Within DFT-r2SCAN, MoSc3N4 (C2/m) is found to have a heat of formation of -1.77 eV/atom.
an IrNbSi(11-20) slab (P-62m) was studied in DFT-r2SCAN, where its specific surface energy equals 2.50 J/m^2.
Ba16O15Se (Im-3m) was studied in r²SCAN0, where its calculated VBM–CBM gap equals 4.15 eV.
Within DFT-r2SCAN, Zn3CdO4 (P3m1) (remark: no self-trapped carrier was found) is found to have a self-trapped hole (STH) binding energy of 0.00 eV.
Within r²SCAN+rVV10, AlB2-type NbB2 (P6/mmm) is found to have a K0 of 300 GPa.
Ga2CuAsTe2 (I-4m2) was studied in DFT-r2SCAN, where its shear modulus μ equals 33 GPa and its modulus of elasticity equals 83 GPa.
K2AuAs (Cmcm) was studied in DFT-r2SCAN, where its volume per atom equals 29.4 A^3/atom.
an InPd8Sb2(100) slab (C2/m) was studied in DFT-r2SCAN, where its vacuum work function equals 4.68 eV.
Al3Ni4Si (R3) was studied in DFT-r2SCAN, where its density equals 6.10 g cm⁻³, its formation energy ΔEcp relative to the most competing phases equals 0 meV atom⁻¹, its cohesive energy of the solid equals 4.89 eV/atom and its N(EF) equals 0.24 per eV per atom.
Li in an interstitial position (Li_i) in ZnMg3Te4 (P-43m) was studied in r²SCAN+rVV10, where its ΔM_tot of the cell on adding one Li atom equals 1 Bohr magnetons.
HoSbTe3 (R-3m) was studied in r²SCAN+rVV10 (remark: 4f moments left out), where its magnetic moment equals 0.00 μ_B/atom.
Within DFT-r2SCAN, a Ni4FeGd(10-10) slab (P-6m2) (remark: on the GdNi side of (10−10), with the saddle 0.17 eV below the gas) is found to have a r2SCAN NH3(g) dissociative chemisorption barrier of 0.00 eV.
Ca2SrAs2 (P-3m1) was studied in DFT-r2SCAN, where its heat of formation equals -1.40 eV/atom.
caesium hexafluorohafnate (Cs2HfF6) (P-3m1) was studied in DD-RSH-CAM with spin-orbit coupling, where its calculated VBM–CBM gap equals 13.38 eV.
a HgMg2Se3(310) slab (Cmc21) was studied in DFT-r2SCAN, where its specific surface energy equals 0.37 J/m^2.
Within r²SCAN+rVV10, SnSc8Sb5 (I-4) is found to have a particle elongation (Gibbs–Wulff construction) of 1.02, a degree of flatness of the equilibrium particle shape of 1, an area-averaged γ of the equilibrium crystal shape (ECS) of 1.165 J/m^2, a ΔEf (5 nm particle) of -0.782 eV/atom and a sphericity of the Wulff shape of 0.97.
Within DFT-r2SCAN, a full-Heusler AlMnCo2(110) slab (remark: on (110), next to Co) is found to have a final-state energy for H2 dissociation onto adjacent sites (r2SCAN) of -2.16 eV.
Within DFT-r2SCAN, uranium(III) nitride (UN) (R-3m) is found to have a volume per atom of 14.8 A^3/atom. In the lab, UN (Fm-3m) shows a volume of 14.56 Å³/atom (diffraction).
Within r²SCAN+rVV10, 1T-niobium(IV) telluride (without spin polarization) is found to have a calculated VBM–CBM gap of 0.00 eV. As measured, NbTe2 (C2/m) has a band gap of 0 eV (a metal, no gap).
Zn3CdS4 (P-43m) was studied in DD-r²SCANH with spin-orbit coupling, where its calculated VBM–CBM gap equals 3.46 eV. Experiment gives Cd0.25Zn0.75S (alloy, P63mc) a band gap of 3.2 eV (film, optical absorption).
Within DFT-r2SCAN, CuTaO3 (C2/m) is found to have a surface oxygen vacancy formation energy of 5.14 eV.
The (21-30) surface of tantalum monosulfide (TaS) (P63/mmc) was studied in r²SCAN+rVV10, where its vacuum work function equals 4.50 eV.
Within DFT-r2SCAN, PtSc2Si (Fm-3m) is found to have a shear modulus μ of 27 GPa and a modulus of elasticity of 74 GPa.
a HgAg2Ca6(100) slab (Immm) was studied in DFT-r2SCAN, where its vacuum work function equals 2.78 eV.
Ag2Al2TeS3 (C2) was studied in DFT-HSE06, where its calculated VBM–CBM gap equals 2.61 eV.
vacancy-ordered double perovskite cesium hexaiodohafnate was studied in r²SCAN with spin-orbit coupling, where its r²SCAN spin-splitting energy ΔE at the VBM equals 0.000 meV, its r2SCAN k-linear spin-splitting coefficient at the VBM equals 0.00 eV Å, its Rashba contribution to the spin texture at the valence band edge (r2SCAN) equals 0.00 %, its r2SCAN spin splitting at the conduction band minimum equals 0.000 meV and its CBM k-linear spin-splitting strength (r2SCAN+SOC) equals 0.00 eV Å.
Within DFT-r2SCAN, Cu3Ac2 (Cmcm) (remark: the magnetic order is undecided) is found to have a magnetic moment of 0.05 μ_B/atom.
Ni4GdB (P6/mmm) was studied in DFT-r2SCAN, where its maximum on-site magnetic moment equals 7.05 Bohr magnetons, its μ0M equals 1.11 T, its magnitude of the spin polarisation P at the Fermi energy equals 8 % and its energetic preference for ferromagnetism over the lowest-lying alternative ordering equals 7 meV per magnetic atom. Measurements on it find a saturation moment per atom of 1.23 μB.
VNa2F5 (P21/c) was studied in r²SCAN+rVV10 (remark: the magnetic order is undecided), where its magnetic moment equals 0.00 μ_B/atom.
La4Co3O9 (Pnma) was studied in DFT-r2SCAN, where its maximum on-site magnetic moment equals 2.38 Bohr magnetons, its μ0M equals 0.00 T and its energetic preference for ferromagnetism over the lowest-lying alternative ordering equals -93 meV per magnetic atom.
Within r²SCAN+rVV10, the (0001) surface of platinum ditelluride (PtTe2) (P-3m1) is found to have a vacuum work function of 4.49 eV. In experiments on PtTe2 (1T, P-3m1), the work function is 4.65 eV (single crystal, (001) face, ultraviolet photoelectron spectroscopy).
Ti on V's site in β-Zn2V2O7 (C2/m) was studied in the study of a defect (r²SCAN, along one configuration coordinate), where its defect emission linewidth (FWHM) at room temperature equals 0.67 eV and its Huang-Rhys factor of the defect equals 17.6.